dipotassium rhodizonate (KC3O3): theory against experiment

Volume: calculated: r²SCAN 14.25 Å³/atom | expt.: 14.16 Å³/atom (100 K, diffraction)